First-principles data

1. LiCuIn₂S₄ (I-4, No. 82): phonons at Γ and the response to a field (r2SCAN) static permittivity, as AMSET was given it 9.1, polar phonon's effective energy 36 meV
2. Ca₄MgHg₅ (P4/mmm, No. 123): r²SCAN share of sunlight that a flat surface absorbs 22 %, plasmonic quality −ε1/ε2 at 555 nm 1.63, reflectance at 555 nm 73 %, transmittance of daylight through a film 10 nm thick 49 %, contrast of the reflectance between polarisations at 555 nm 5 points, ratio of the second-greatest to the greatest of the three principal plasma energies 1
3. In₃NbMo₂S₆ (P-62m, No. 189): vdW-DF3-opt2 net magnetic moment 0.00 μB per atom
4. KGaS₂ (R-3m, No. 166): r²SCAN density 3.38 g/cm³, energy above competing phases 249 meV/atom, cohesive energy 3.40 eV/atom
5. demicheleite-(Cl) (BiSCl) (Pnma): r2SCAN+D4 volume 26.1 Å³ per atom [observed: volume 25.33 Å³/atom (diffraction)]
6. MgTl₂Bi (P4/mmm, No. 123): r²SCAN density 9.29 g/cm³, energy above competing phases 131 meV/atom, cohesive energy 2.07 eV/atom, states at Fermi level 0.33 per eV per atom
7. Pb₂BrCl₃ (Pmn2₁, No. 31): r²SCAN electronic permittivity by r2SCAN 5.06
8. KLi₂Pd₂ (P4/nmm, No. 129): r²SCAN mean ε2 of the transitions between bands from 800 to 2500 nm 7.6, mean absorption of a small sphere in water from 700 to 1350 nm 12.8 μm² per μm³, mean absorption of a small sphere in water from 400 to 700 nm 47.2 μm² per μm³
9. Al4O2(BO4)(BO3) (Cmc21): r²SCAN volume 10.0 Å³ per atom [observed: Al4O2(BO4)(BO3) (C2/m): volume 10.30 Å³/atom (293 K, diffraction)]
10. LiGaSi2O6 (C2/c): r²SCAN mean electron effective mass 0.46 electron masses
11. NaAgAl₂Cl₈ (I-4, No. 82): r2SCAN+rVV10 volume 23.7 Å³ per atom
12. layered Li₂MnO₃ (C2/m, No. 12): derived from harmonic phonons (r2SCAN+U, with PBEsol+U's Born charges) harmonic heat capacity per volume at 298 K by r2SCAN+U 3.59 MJ/(m³·K)